Simulation summary

DFT-PBEsol run on AlGa5In2N8 in Cm, (100) biaxial strain, ε = +3% finished: theoretical Eg = 1.09 eV
HSEsol run on Sc2Ge2Te5 in P-3m1 finished: theoretical Eg = 1.01 eV
DFT (LDA) run on Hf4TaC2N3 in R-3m, (0001) biaxial strain, ε = +0.8% finished: theoretical Eg = 0.00 eV
DFT (LDA) run on Al4Se3S in P3m1, on the lattice of Ga4Se3S finished: theoretical Eg = 0.93 eV
DFT-PBE run on ZnInGaO4 in Imma, on the lattice of CdInGaO4 finished: theoretical Eg = 1.00 eV [observed: unstrained ZnInGaO4 (phase not stated): band gap 3.4 eV]
AM05 run on Pt4GeV in P-6m2, (0001) biaxial strain, ε = -2.4% finished: theoretical Eg = 0.00 eV
DFT-r2SCAN run on Cr3Ge in Pm-3n, +1% biaxial strain in the (001) plane finished: theoretical Eg = 0.00 eV [observed: unstrained Cr3Ge (A15, Pm-3n): band gap 0 eV (a metal, no gap)]
r2SCAN+rVV10 run on GaAlPSb in P3m1 finished: theoretical Eg = 0.00 eV
DFT-PBEsol run on VHfSe4, 2D form, uniaxially strained by -0.5% along a shortest lattice vector finished: theoretical Eg = 0.00 eV
DFT-PBE run on Sn2CuCd3O8 in Pm finished: theoretical Eg = 0.52 eV
GW (G0W0@PBE) run on InYN2 in P3m1 finished: theoretical Eg = 1.05 eV
LDA (VWN) run on L10 NiFe in P4/mmm finished: theoretical Eg = 0.00 eV
HSE06@PBE run on Ca2NI in R-3m, uniaxially strained by -3% along [11-20] finished: theoretical Eg = 3.29 eV
DFT-r2SCAN run on Hf2Rb2O5 in P4/mmm finished: theoretical Eg = 2.21 eV
DFT-PBE run on ZrSeTe, 2D form, in-plane εxx = εyy = +1.5% finished: theoretical Eg = 0.00 eV
HSE06@PBE run on magnesium telluride in Fm-3m finished: theoretical Eg = 1.07 eV [observed: MgTe (F-43m): band gap 3.6 eV]
HSE06@PBE run on ZrHfSi2O8 in I-4m2, uniaxially strained by -1.6% along [100] finished: theoretical Eg = 7.03 eV
DFT-HSE06 run on tetragonal lead titanium oxide finished: theoretical Eg = 2.90 eV
HSE06@PBE run on trigonal antimony(III) iodide, at 2 GPa finished: theoretical Eg = 2.43 eV [observed: SbI3 (R-3) at ambient pressure: band gap 2.1 eV (single crystal, 295 K, optical absorption)]
DFT-r2SCAN run on In3Cu4Au in P-6m2, at 5 GPa finished: theoretical Eg = 0.00 eV
DFT-PBE run on high-temperature clinopyroxene CrLiSi2O6, FM state finished: theoretical Eg = 1.88 eV
DFT (LDA) run on LaYO3 in P-3m1, +0.8% biaxial strain in the (0001) plane finished: theoretical Eg = 3.77 eV
DFT-PBEsol run on Ta3Ge4Si2 in C222, uniaxially strained by +2% along [001] finished: theoretical Eg = 0.00 eV
DFT (LDA) run on AlB2-type scandium diboride in P6/mmm, uniaxially strained by +2% along [11-20], zero transverse strain finished: theoretical Eg = 0.00 eV [observed: unstrained ScB2 (P6/mmm): band gap 0 eV (a metal, no gap)]
DFT-PBEsol run on Nb3TiHf2N6 in P3m1, uniaxially strained by +3% along [11-20] finished: theoretical Eg = 0.00 eV
HSE06@PBE run on ordered Al0.625Ga0.375N in P-4, -3.6% biaxial strain in (100), no Poisson relaxation finished: theoretical Eg = 4.57 eV
GW (G0W0@LDA) run on SnHfS4 in P3m1, (0001) biaxial strain, ε = -2% finished: theoretical Eg = 1.89 eV
HSE06@PBE run on PbSnS2 in R-3m (remark: doubtful: the step to a band edge, which was taken from another method's bands, may not hold here) finished: theoretical Eg = 0.00 eV [observed: PbSnS2 (Pnma): optical gap 1.05 eV]
DFT-PBE run on GaInSeTe in P4/mbm finished: theoretical Eg = 0.00 eV
DFT-HSE06 run on BiSbSe3, 2D form, in-plane εxx = εyy = +1.2% finished: theoretical Eg = 1.05 eV
GW (G0W0@PBE) run on tungsten(IV) sulfide in P6_3/mmc, (0001) biaxial strain, ε = -1.2% finished: theoretical Eg = 1.39 eV [observed: unstrained WS2 (P63/mmc): band gap 1.35 eV (indirect)]
LAK run on ordered HgSe0.5Te0.5 in R3m finished: theoretical Eg = 0.00 eV